First-principles data

compound & symmetry & system & functional & remark & result & experimental value \\
\hline
CsHSe & R3m, No. 160 & - & mBEEF & - & calculated largest energy gap near the Fermi level 3.545 eV; calculated HOMO-LUMO gap 3.545 eV & - \\
ZnTeMoO6 & P21212, No. 18 & Ta atom occupying a Mo lattice site, 1 out of 4 & HISS & - & calculated largest energy gap near the Fermi level 2.640 eV; calculated HOMO-LUMO gap 1.302 eV; net magnetic moment of the simulation cell (spin only) 1 Bohr magnetons; maximum local spin moment 0.207 Bohr magnetons & - \\
Zr2N2S & P-3m1, No. 164 & - & PBEsol & - & calculated largest energy gap near the Fermi level 0.525 eV; calculated HOMO-LUMO gap 0.525 eV & Zr2N2S (P63/mmc): optical gap = 2.9 eV (film, nanostructure, 99 nm, ellipsometry) \\
Mg2Zn3S2Te3 & Cm, No. 8 & - & M06-SX & - & calculated largest energy gap near the Fermi level 1.657 eV; calculated HOMO-LUMO gap 1.657 eV & - \\
ordered AlAs0.75Sb0.25 & Cm, No. 8 & Ga atom occupying an Al lattice site (site 3 of 6), 1 out of 24 & HSE06 & - & calculated largest energy gap near the Fermi level 1.614 eV; calculated HOMO-LUMO gap 1.614 eV & - \\
HgZn5S4Se2 & P1, No. 1 & Cd atom occupying a Zn lattice site (site 1 of 5), 1 out of 10 & HSE03 & - & calculated largest energy gap near the Fermi level 1.752 eV; calculated HOMO-LUMO gap 1.752 eV & - \\
In3GaAl2As6 & Cm & neutral Al-on-In antisite (site 1 of 3), 36-atom cell & PBEsol & - & calculated largest energy gap near the Fermi level 0.420 eV; calculated HOMO-LUMO gap 0.420 eV & - \\
IOF3 & P212121 & - & TASK & - & calculated largest energy gap near the Fermi level 4.658 eV; calculated HOMO-LUMO gap 4.658 eV & - \\
ScGe2TaO8 & I-4, No. 82 & W atom occupying a Ta lattice site, 1 out of 4 & SOGGA & doubtful & calculated largest energy gap near the Fermi level 2.339 eV & - \\
SrHgAs2O7 & P-1, No. 2 & - & GW (G0W0 from r2SCAN) & - & calculated largest energy gap near the Fermi level 3.607 eV; calculated HOMO-LUMO gap 3.607 eV & - \\
BaMg2P2O8 & R-3, No. 148 & As atom occupying a P lattice site, x_As = 12.5% & LDA & - & calculated largest energy gap near the Fermi level 4.921 eV; calculated HOMO-LUMO gap 4.921 eV & - \\
ordered PbSe0.75Te0.25 & C2/m, No. 12 & neutral Se antisite on the Pb site (site 5 of 5), calculated in a cell of 32 atoms & HSE06 & - & calculated largest energy gap near the Fermi level 0.739 eV; calculated HOMO-LUMO gap 0.739 eV & - \\